DFT results

vdW-DF3-opt1 gives NbMo₅W₂ (No. 115) an electronic DOS in a window of about ±0.4 eV centered on the Fermi energy of 0.679 states/eV per atom.
HSE03 gives HfZrGe₂O₈ (No. 8) (at the lattice parameters of HfTiGe₂O₈) a computed band gap Eg of 5.7 eV.
OFR2 gives MgFeF₆ (No. 148) (+2.4% biaxial strain parallel to (0001), zero out-of-plane strain) a magnetization M of 0.5 μB per atom.
HSE06+D3 gives SeO₂ (No. 26) a mean atomic volume of 15 Å³/atom. Experiment gives SeO2 (P42/mbc) a volume of 14.58 Å³/atom (139 K, diffraction).